Calculated properties

- WSSe (P-6m2, #187), +2% biaxial strain in the (0001) plane: HSE06 computed band gap 0.92 eV [experiment: WSSe (P3m1): optical gap = 1.9 eV (film, 1 layer, 0 K, photoluminescence)]
- zinc-blende GaN (F-43m), at 1.5 GPa: GFN1-xTB (tight binding) volume 12.7 Å³ per atom [experiment: GaN (P63mc) at ambient pressure: volume = 11.52 Å³/atom (diffraction)]
- Bi3AsSe6, sheet: PBE0@PBE computed smallest direct gap 2.268 eV
- In5P2Sb3 (Imm2, #44): PET-MAD-S 1.6 (machine-learned potential) volume 30.9 Å³ per atom
- Sr3Ir2S7 (C2/m, #12): PET-OMat-S (machine-learned potential) shear modulus (Hill average) 15.06 GPa, Young's modulus (Hill average) 41.78 GPa, Poisson's ratio (Hill average) 0.387, longitudinal speed of sound in a polycrystal 3.875 km/s, transverse speed of sound in a polycrystal 1.662 km/s, elastic Debye temperature 199.2 K
- FeSbAs (Pmn2_1, #31), +0.5% biaxial strain in the (001) plane: PBE longest distance from Fe to its first shell of neighbours 2.597 Å, strain normal to the (001) plane -0.167 %
- NbN (I4_1md, #109): PBEsol (remark: doubtful: the gap is so narrow that the bands may be inverted) hole mass (harmonic mean over directions) 0.835 m_e
- InNaO (P4/mmm, #123): PBE density of states within about 0.4 eV of the Fermi level 0.219 states/eV per atom
- MgCdZnO3 (Cm), +0.5% biaxial strain in the (001) plane: HSE06@PBE computed band gap 2.30 eV
- CrNbC2 (P-6m2, #187): PET-OMat-S (machine-learned potential) elastic constant C44 177.6 GPa, Poisson's ratio (Hill average) 0.231, longitudinal speed of sound in a polycrystal 8.771 km/s, transverse speed of sound in a polycrystal 5.186 km/s, elastic Debye temperature 794.3 K
- ZrPtS2Se2, sheet: PBEsol (remark: doubtful) ionization potential 5.37 eV
- CaMgZn4As4 (P2/m, #10), -1.2% biaxial strain in the (001) plane: PBEsol energy relative to the unstrained cell 2.378 meV/atom, mean in-plane stress, positive in tension -1.607 GPa
- nevskite (BiSe): PBE+D3(BJ) volume 29.1 Å³ per atom [experiment: BiSe (Fm-3m): volume = 26.87 Å³/atom (diffraction)]
- Li2VBiO6 (R3, #146), -1% biaxial strain in the (0001) plane: PBEsol computed band gap 1.18 eV
- cubic Laves phase HfV2: PET-OMAD-S (machine-learned potential) energy of formation 0.03 eV per atom
- CsPbCl2Br (P4/mmm, #123): LDA mean electron mass 0.20 electron masses
- Pb3SnS2Se2 (Pmmm, #47), -1% uniaxial strain along [100]: PET-OMAD-S (machine-learned potential) energy relative to the unstrained cell 0.334 meV/atom, uniaxial stress, positive in tension -0.399 GPa
- SiO2 (P6222), -2% biaxial strain in the (10-10) plane: HSE06@PBE computed band gap 7.57 eV [experiment: unstrained SiO2 (phase not stated): band gap = 9.0 eV (indirect)]
- InGaAl4N6 (Cm, #8): LDA (remark: doubtful) hole mass (harmonic mean over directions) 0.913 m_e
- VTaCSi (R3m): PBE density 8.677 g/cm³, mean distance to the nearest neighbour 2.230 Å, lattice constant a 3.042 Å, lattice constant c 19.48 Å, mean distance from the V site to its 3 nearest neighbours 2.033 Å
- fcc Ni: PBEsol volume 10.4 Å³ per atom [experiment: volume = 10.94 Å³/atom (293 K, diffraction)]
- CuScO2 (P4/mmm, #123): SCAN density of states within about 0.2 eV of the Fermi level 0.293 states/eV per atom, mean Fermi velocity 5.295 10⁵ m/s
- AlB3N4 (Imm2, #44): PET-MAD-S 1.6+D3(BJ) (machine-learned potential) volume 10.7 Å³ per atom
- cubic antiperovskite La3AlN: PBEsol volume 25.4 Å³ per atom
- MoVSn2Se8 (Pm, #6): rev-vdW-DF2 density of states within about 0.4 eV of the Fermi level 0.406 states/eV per atom
- SnGe2SiO8 (Pmmm, #47), +2% uniaxial strain along [010], other dimensions held: PBE hole mass (harmonic mean over directions) 1.550 m_e, energy relative to the unstrained cell 5.002 meV/atom, uniaxial stress, positive in tension 8.261 GPa
- YSc2In3N6 (P3m1): PET-OMAD-S (machine-learned potential) (remark: without LO-TO splitting) top optical phonon 605 cm⁻¹
- TiNiSi2 (P4/mmm, #123), +1% biaxial strain in the (001) plane: LDA (VWN) density of states within about 0.2 eV of the Fermi level 0.462 states/eV per atom, mean Fermi velocity 4.357 10⁵ m/s
- CoZn2O3 (Cmc2_1, #36), spins ferromagnetic: PBE lattice constant a 3.265 Å, lattice constant b 17.04 Å, lattice constant c 5.280 Å, density 5.373 g/cm³, mean distance to the nearest neighbour 1.990 Å
- SrNi2Ta2O7 (I4/mmm): PBE+U volume 12.7 Å³ per atom
- scheelite SrWO4, -3% biaxial strain in the (001) plane: HSE06@PBE computed band gap 6.33 eV
- MoSTe (P3m1), +1.5% biaxial strain in the (0001) plane: rev-vdW-DF2 density of states within about 0.4 eV of the Fermi level 0.128 states/eV per atom